First-principles data

MgZn3O4 (space group Pmm2), -1.6% uniaxial strain along [100] by HSE06 → theoretical smallest direct gap 2.808 eV [measured: MgZn3O4 (alloy, P63mc): band gap = 3.83 eV (film, optical absorption)]
W2Mo2S3Se5 (space group Pm), (001) biaxial strain, ε = +2.4% by HSE06@PBE → theoretical smallest direct gap 1.648 eV
CsRbSn2Br6 (space group P4/mmm) by HSE06 → theoretical smallest direct gap 1.196 eV
CdZnF4, sheet by revPBE → theoretical smallest direct gap 4.166 eV
SnO2 (space group P21) by PBEsol → theoretical smallest direct gap 2.127 eV [measured: SnO2 (rutile, P42/mnm): band gap = 3.7 eV (0 K)]
Rb3Au3Sb2 (space group R-3m), -0.75% uniaxial strain along [0001] by PBEsol+D3(BJ) → theoretical smallest direct gap 0.814 eV
Mo4SSe7 (space group P3m1) by LDA → theoretical smallest direct gap 1.093 eV
Ge2CO6 (space group C2), on the lattice of Si2CO6 by PBE0@PBE → theoretical smallest direct gap 6.386 eV
Bi5SbS9, two-dimensional structure by HSE06@PBE → theoretical smallest direct gap 1.703 eV
Rb3As5O9 (space group P31m), lattice parameters set to Cs3As5O9 values by HSE06 → theoretical smallest direct gap 4.267 eV
Pb3CdSnS5 (space group I4mm) by PBE (remark: doubtful: the gap is so narrow that the bands may be crossed or inverted) → theoretical smallest direct gap 0.254 eV
Ga4AlP5 (space group Cm), +2% biaxial strain in the (001) plane by WC → theoretical smallest direct gap 1.427 eV
GeSn2N4 (space group Pm), at 4 GPa by PBE → theoretical smallest direct gap 0.766 eV
SnPt2S6 (space group P-3m1), (0001) biaxial strain, ε = +1% by HSE06 → theoretical smallest direct gap 1.641 eV
La3YO6 (space group Cm) by BLYP+D3(BJ)-ATM → theoretical smallest direct gap 4.070 eV
Hf2SnSiO8 (space group I-4m2), (001) biaxial strain, ε = +1% by PBEsol → theoretical smallest direct gap 3.477 eV